Computed values

compound & space group & case & observed & functional & remark & result \\
\hline
HfTiW2N4O4 & Cm & - & - & PBE & - & electron effective mass 0.55 m₀ \\
SrTiO3 & P4mm & -0.8% (001) biaxial strain & - & PBE & doubtful & harmonic mean of the directional hole effective masses 1.182 m₀ \\
rock-salt NaBr & Fm-3m & - & band gap 7.1 eV & r²SCAN+D3(BJ) & - & computed direct band gap 5.084 eV \\
TaInF5 & Immm & - & - & r²SCAN & doubtful & density of states within about 0.2 eV of the Fermi energy 0.463 states/eV per atom \\
wurtzite GaP & P63mc & - & GaP (cubic, F-43m): formation enthalpy -102 kJ/mol & PBEsol & - & E_f -0.38 eV per atom \\
AgCdInSb2 & Cmc21 & (001) in-plane biaxial strain of +2%, no out-of-plane cell relaxation & - & PBE & - & average nearest-neighbor distance 2.947 angstrom; minimum first-shell coordination distance d_min of In 2.999 angstrom; first-shell In bond distance (max.) 3.207 angstrom \\
W3TaS4Se4 & P3m1 & - & - & LDA & doubtful: it includes the strain energy of another functional's geometry & E_f -0.84 eV per atom \\
In4GaP2As3 & Imm2 & - & - & PBE & - & lattice parameter a 4.249 angstrom; lattice constant b 4.250 angstrom; c-axis length 30.07 angstrom; mass density 4.990 g/cm^3; average nearest-neighbor distance 2.583 angstrom; minimum first-shell coordination distance d_min of In 2.588 angstrom \\
cubic perovskite PbTiO3 & - & - & - & GW (G0W0@PBE) & - & computed band gap 2.82 eV \\
AgAuSn & I4/mmm & - & - & MACE-MPA-0 (machine-learned potential) & - & E_f -0.12 eV per atom \\
AlCl3 & - & two-dimensional (2D) nanosheet, +3% in-plane biaxial strain & - & PBE & - & computed band gap 5.17 eV \\
Sr2ZrHfO6 & P4mm & - & - & SevenNet-l3i5 (machine-learned potential) & - & K0 145 GPa \\
rhombohedral ScCuO2 & - & uniaxial [0001] strain of -1.2% & unstrained ScCuO2 (3-layer polytype, R-3m): optical gap 3.88 eV (powder, UV-vis absorption spectra) & PBE0 & - & computed band gap 4.39 eV \\
Fe2AsI & P-6m2 & - & - & PET-OMat-S (machine-learned potential) & - & K0 45 GPa \\
TaNbO5 & Pm & uniaxial [001] strain of -0.75% & - & PBE & doubtful & electron effective mass 0.62 m₀ \\
SnPtS2Se2 & C2/m & - & - & r²SCAN+rVV10 & - & average nearest-neighbor distance at the 6-coordinate Sn site 2.636 angstrom \\
westerveldite (FeAs) & - & (100) in-plane biaxial strain of +1.5%, no out-of-plane cell relaxation & - & PBE & - & magnetization M 0.00 Bohr magnetons per atom \\
anatase TiO2 & - & - & band gap 3.2 eV (anatase, bulk value) & GW (G0W0@PBEsol) & - & computed band gap 3.68 eV \\
W2Mo2S7Se & P3m1 & -0.5% (0001) biaxial strain & - & PBE+D3(BJ) & - & harmonic mean of the directional hole effective masses 0.856 m₀; elastic strain energy 0.936 meV atom⁻¹; average in-plane stress (tensile positive) -1.485 GPa \\
MgPbZr2S6 & Pmm2 & -0.5% (100) biaxial strain & - & PBEsol & - & lattice parameter a 4.345 angstrom; lattice constant b 9.913 angstrom; c-axis length 6.259 angstrom; mass density 3.735 g/cm^3; average nearest-neighbor distance 2.434 angstrom; minimum first-shell coordination distance d_min of Zr 2.317 angstrom \\
Li2SrSnS4 & I-42m & at 3 GPa & - & r²SCAN & - & lowest optical phonon frequency at Γ (imaginary shown as negative) 103.5 cm⁻¹; mean clamped-ion dielectric constant 4.851; orientationally averaged refractive index in the long-wavelength limit 2.203; Δn (ne − no) -0.038 \\
W2CAl & R-3m & - & - & PET-OMAD-S (machine-learned potential) & - & volume per atom 13.1 Å^3/atom \\
Ba2InBi & Amm2 & +1.2% [100]/[001] shear strain & - & LDA & - & density of states within about 0.2 eV of the Fermi energy 0.646 states/eV per atom; mean magnitude of the group velocity on the Fermi surface 3.081 10⁵ m/s \\
Be12Cr & I4/mmm & - & - & r²SCAN+rVV10 & - & density of states within about 0.4 eV of the Fermi energy 0.164 states/eV per atom; degree of spin polarisation around EF -14.19 %; largest local magnetic moment (spin contribution) 2.479 μB \\
Ag5NiSn2 & Pm & - & - & rSCAN & doubtful: it includes the strain energy of another functional's geometry & E_f 0.06 eV per atom \\
ScInO3 & R3c & - & - & CHGNet 0.3.0 (machine-learned potential) & - & second-order elastic constant C44 56.59 GPa; νH 0.328; longitudinal wave speed cL in a polycrystal 6.223 km/s; isotropic aggregate VS 3.149 km/s; θD from the mean sound velocity 451.7 K \\
Hf3ZrTi2N6 & Pm & -1.5% biaxial strain in the (001) plane & - & PBE & - & first-shell Ti bond distance (max.) 2.230 angstrom; ε⊥ (normal to the (001) plane) 1.195 % \\
cubic LaH2 & - & - & volume 15.17 Å³/atom (diffraction) & r²SCAN & - & volume per atom 15.1 Å^3/atom \\
defect chalcopyrite CdAl2Te4 & I-4 & -1% uniaxial strain along [100] & - & MACE-MPA-0 (machine-learned potential) & - & elastic strain energy 0.282 meV atom⁻¹; uniaxial stress (+ tensile, − compressive) -0.266 GPa \\
Pb10S9Se & C2/m & uniaxial [001] strain of +4.5% & - & PBEsol & - & elastic strain energy 9.963 meV atom⁻¹; uniaxial stress (+ tensile, − compressive) 2.796 GPa \\
SnS & Pnma & uniaxial [001] strain of +2% & - & SevenNet-l3i5 (machine-learned potential) & - & elastic strain energy 0.459 meV atom⁻¹; uniaxial stress (+ tensile, − compressive) 0.285 GPa \\
ReVS2Se2 & P3m1 & under 1.5 GPa & - & PBE+D3(BJ) & - & volume per atom 17.0 Å^3/atom \\